Computed values

We ran PET-MAD-S 1.6 (machine-learned potential) on ordered W0.75Mo0.25Se3 (space group P4) and found that its cell volume per atom is 28.6 Å^3/atom.
We ran PBEsol on Sr2CuO3 (space group Immm) (+0.5% biaxial strain parallel to (001)) and found that its cell volume per atom is 14.4 Å^3/atom. Experiment gives unstrained Sr2CuO3 (Immm) a volume of 14.54 Å³/atom (diffraction).